DFT results

* NiCo2B (Pnma, no. 62): MACE-MPA-0 (machine-learned potential) (remark: without LO-TO splitting) highest phonon wavenumber at q = 0 (without LO–TO splitting) 621 1/cm
* ReFePt4Ga2 (R-3m): PET-OMat-S (machine-learned potential) (remark: without LO-TO splitting) highest phonon wavenumber at q = 0 (without LO–TO splitting) 243 1/cm
* Cd2HgS2Se (P3m1, no. 156): PET-OMAD-S (machine-learned potential) (remark: without LO-TO splitting) highest phonon wavenumber at q = 0 (without LO–TO splitting) 283 1/cm
* lithium hexafluorostannate (P-31m, no. 162), [11-20] axis strained by +1%, remaining dimensions unchanged: r2SCAN (remark: without LO-TO splitting) highest phonon wavenumber at q = 0 (without LO–TO splitting) 569 1/cm
* rock-salt TiC (Fm-3m), +0.75% biaxial strain in the (001) plane: PBEsol (remark: without LO-TO splitting) highest phonon wavenumber at q = 0 (without LO–TO splitting) 546 1/cm
* titanium dioxide (Fd-3m, no. 227), [001] axis strained by -2.4%, remaining dimensions unchanged: PBE (remark: without LO-TO splitting) highest phonon wavenumber at q = 0 (without LO–TO splitting) 1005 1/cm [lab value: unstrained TiO2 (rutile, P42/mnm): highest zone-centre phonon = 826 cm⁻¹ (Raman)]
* LiCoF4 (P2_1/c, no. 14), uniaxially strained by -1% along [100]: r2SCAN (remark: not the ground state; without LO-TO splitting) highest phonon wavenumber at q = 0 (without LO–TO splitting) 597 1/cm
* ordered Sn0.25Si0.25Ge0.5O2 (P2/m, no. 10), [001], [010] shear strain component = +2.25%: PBE (remark: without LO-TO splitting) highest phonon wavenumber at q = 0 (without LO–TO splitting) 814 1/cm